DFT results

According to HSE06, cubic SrTiO$_{3}$ has a computed band gap of 3.34 eV. In the lab, it shows a band gap of 3.2 eV (bulk).
According to SCAN, RuNbN2 [P3m1] (at 6 GPa) has a computed band gap of 0.00 eV.
According to HSE06, tetragonal ordered Hf$_{0.5}$Ti$_{0.5}$O$_{2}$ [I$\bar{4}$m2] (+3% uniaxial strain parallel to [001]) has a computed band gap of 3.86 eV. Experimentally, Hf0.5Ti0.5O2 (orthorhombic, Pbcn) has an optical gap of 3.42 eV (nanostructure, nanocrystalline sputtered film, allowed indirect transition, optical transmission).
According to GGA-PBEsol, hexagonal Na$_{4}$CaCS [P$\bar{6}$m2] (+1.5% shear, axes [11$\bar{2}$0] and [0001]) has a computed band gap of 0.00 eV.
At the GGA-PBEsol level, orthorhombic CdZnSnO$_{4}$ [Imma] (-0.8% (010) biaxial strain) shows a computed band gap of 0.48 eV.
According to LDA, cubic CrCo$_{2}$Al [Fm$\bar{3}$m] (+1% (111) biaxial strain) has a computed band gap of 0.00 eV. When unstrained CrCo2Al (L2_1, Fm-3m) is measured, the band gap is 0 eV (metallic, no gap).
According to r²SCAN, CsCl-type AlPd has a computed band gap of 0.00 eV.
According to HSE06, monoclinic ordered Hf$_{0.5}$Ti$_{0.5}$S$_{2}$ [P2/m] (P = 4 GPa) (remark: doubtful: the step to a band edge, which was taken from another method's bands, may not hold here) has a computed band gap of 0.26 eV.
At the WC level, tetragonal LaVZn$_{2}$ [P4/mmm] (remark: not the ground state) shows a computed band gap of 0.00 eV.
At the LDA level, trigonal ordered Ge$_{0.25}$Si$_{0.75}$ [P3m1] shows a computed band gap of 0.27 eV.
According to HSE06, marcasite-type FeSe2 [Pnnm] (+3% uniaxial strain along [001], other dimensions held) (remark: doubtful) has a computed band gap of 1.74 eV. As measured, unstrained FeSe2 (Pnnm) has a band gap of 0.9 eV.
According to GGA-PBE, orthorhombic ordered Hf$_{0.5}$Ti$_{0.5}$Si$_{2}$ [Amm2] (-1% uniaxial strain parallel to [001]) has a computed band gap of 0.00 eV.
According to GW (G0W0@PBEsol), hexagonal SiO$_{2}$ [P6$_{4}$22] has a computed band gap of 8.67 eV. As measured, SiO2 (phase not stated) has a band gap of 9.0 eV (300 K).
According to HSE06, a 2D sheet of ordered SnS$_{0.75}$Se$_{0.25}$ has a computed band gap of 1.42 eV.
According to GGA-PBE, MgAu4Sn [F-43m] (on the lattice of MgCu4Sn) has a computed band gap of 0.00 eV.
According to rev-vdW-DF2, orthorhombic ScBN$_{2}$ [Pmm2] (same cell size and shape as AlBN$_{2}$) has a computed band gap of 0.00 eV.
According to HSE06, ScRh3C [Pm-3m] has a computed band gap of 0.00 eV.
At the HSE06+D3(BJ) level, tetragonal SiS2 [I-42d] shows a computed band gap of 4.35 eV.
According to HSE06@PBE, 2H-WSSe [P6$_{3}$mc] has a computed band gap of 1.22 eV. Measurements on WSSe (P3m1) find an optical gap of 1.9 eV (film, 1 layer, 0 K, photoluminescence).
According to GGA-PBEsol, LaYO3 [P3m1] (-1.5% biaxial strain in the (10-10) plane, other dimensions held) has a computed band gap of 4.04 eV.
At the GGA-PBEsol level, monoclinic PNbS$_{4}$ [Cm] shows a computed band gap of 0.58 eV.
According to GGA-PBEsol, monoclinic Y$_{3}$In$_{4}$N$_{7}$ [C2/m] (same cell size and shape as Y$_{3}$Sc$_{4}$N$_{7}$) has a computed band gap of 1.57 eV.
According to HSE06, galena (PbS) [Fm-3m] has a computed band gap of 0.93 eV. In the lab, it shows a band gap of 0.41 eV (direct).
According to GGA-PBEsol, BaSrPt2O6 [P-6m2] (at 2.5 GPa) has a computed band gap of 1.61 eV.